Simulation summary

- 2H-SnS2 (P-3m1): BLYP (remark: it relaxed far from the starting structure; the highest polar mode's) frequency of the q = 0 transverse optical mode 317 cm^-1
- nickel orthosilicate spinel: HSE06+D3 (remark: D3 may have made this false; in its own antiferromagnetic order) total magnetic moment per atom 0.00 μ_B/atom
- dithallium tritelluride (Cc): LAK a-axis lattice constant 12.531 Å, b 7.277 Å, unit cell dimension c 10.900 Å, crystallographic angle β 122.75 °
- cubic Laves phase LuFe$_{2}$: revPBE total magnetic moment per atom 1.07 μ_B/atom [observed: saturation moment per atom = 0.99 μB (4.2 K, saturation magnetization)]
- chalcopyrite magnesium silicon phosphide: PBE+D3 cell volume per atom 20.4 Å³ per atom [observed: volume = 20.65 Å³/atom (diffraction)]
- Ni2NbAl (Fm-3m): HSE06+D3 total magnetic moment per atom 0.00 μ_B/atom
- CrB-type PrNi: DFT-HSE06 a-axis lattice constant 3.772 Å, b 10.654 Å, unit cell dimension c 4.435 Å [observed: a = 3.831, b = 10.543, c = 4.369 Å (diffraction, on the paper's own axes)]
- zinc-blende indium phosphide (F$\bar{4}$3m): revPBE (remark: without LO-TO splitting) highest optical phonon frequency at Γ 278 cm^-1 [observed: highest zone-centre phonon = 306.9 cm⁻¹ (zinc blende (B3), confocal micro-Raman)]
- vacancy-ordered double perovskite rubidium hexabromotellurate: revPBE a-axis lattice constant 11.580 Å [observed: a = 10.774 Å (synchrotron powder X-ray diffraction)]
- monoclinic CuMnO$_{2}$: revPBE (remark: in its own antiferromagnetic order) total magnetic moment per atom 0.00 μ_B/atom
- Ag2MoI4O14 (C2/c): revPBE ΔE$_{f}$ -0.43 eV/atom
- aluminum nitride (F$\bar{4}$3m): DFT-r2SCAN highest Γ-point phonon frequency including LO-TO splitting 911 cm^-1, ω$_{LO}$(Γ) 911 cm^-1 [observed: zone-centre LO phonon = 902 cm⁻¹ (zincblende)]
- Y3Ga5O12 (Ia-3d): optB86b-vdW cell volume per atom 11.7 Å³ per atom [observed: volume = 11.55 Å³/atom (diffraction)]
- aragonite-type strontium carbonate: r2SCANh aggregate shear modulus 33.6 GPa, Young's modulus of a randomly oriented polycrystal 86.3 GPa, isotropic transverse contraction ratio 0.282, second-order elastic constant C$_{11}$ 78.2 GPa, second-order elastic constant C$_{12}$ 35.0 GPa, second-order elastic constant C$_{13}$ 45.8 GPa [observed: shear modulus = 32 GPa (strontianite (aragonite type), single crystal, 298 K, from single-crystal stiffnesses, Brillouin spectroscopy)]
- TmPt3 (Pm-3m): optB88-vdW (remark: 4f moments left out) total magnetic moment per atom 0.00 μ_B/atom
- cubic zinc telluride: DFT-HSE06 aggregate shear modulus 24.3 GPa, Young's modulus of a randomly oriented polycrystal 62.2 GPa, isotropic transverse contraction ratio 0.280, second-order elastic constant C$_{11}$ 68.6 GPa, second-order elastic constant C$_{12}$ 36.5 GPa, second-order elastic constant C$_{13}$ 36.5 GPa [observed: shear modulus = 23.5 GPa, Young's modulus = 64 GPa (zincblende, isotropic polycrystal average), Poisson's ratio = 0.3 (isotropic average of measured elastic constants), C11 = 71.3 GPa (cubic), C12 = 40.7 GPa (cubic)]
- TaPt3 (P21/m): DFT-PBE a-axis lattice constant 4.928 Å, b 5.601 Å, unit cell dimension c 9.387 Å, crystallographic angle β 100.61 °
- gamma-indium monoselenide (R3m): PBE+D3 ΔE$_{f}$ -0.48 eV/atom [observed: formation enthalpy = -118 kJ/mol (rhombohedral, 298 K)]
- Bi$_{12}$TiO$_{20}$ (I23): DFT-HSE06 calculated E$_{gap}$ 3.64 eV [observed: optical gap = 2.9 eV (sillenite, approximate absorption edge)]
- hydrogen trititanate (C2/m), on the r2SCAN+rVV10 structure: an optimally tuned hybrid calculated smallest direct gap 5.74 eV [observed: Ti3O5(OH)2 (layered trititanate, C2/m): band gap = 3.65 eV (nanostructure, UV-vis diffuse reflectance)]
- cerium phosphate (P2$_{1}$/c): DFT (LDA) aggregate shear modulus 56.6 GPa, Young's modulus of a randomly oriented polycrystal 148 GPa, isotropic transverse contraction ratio 0.308, second-order elastic constant C$_{11}$ 277 GPa, second-order elastic constant C$_{12}$ 77.8 GPa, second-order elastic constant C$_{13}$ 74.1 GPa [observed: shear modulus = 58 GPa (polycrystal), Young's modulus = 150 GPa (polycrystal)]
- chalcopyrite copper indium sulfide (I$\bar{4}$2d): r2SCAN+D4 (remark: the highest polar mode's) frequency of the q = 0 transverse optical mode 324 cm^-1
- CaTa4O11 (P6322), on the r2SCAN structure: PBEsol-1/2 calculated smallest direct gap 5.69 eV [observed: band gap = 4.5 eV (optical transmission)]
- mercurous fluoride (I4/mmm): r2SCAN+D3 a-axis lattice constant 3.626 Å, unit cell dimension c 10.989 Å [observed: a = 3.673, c = 10.884 Å]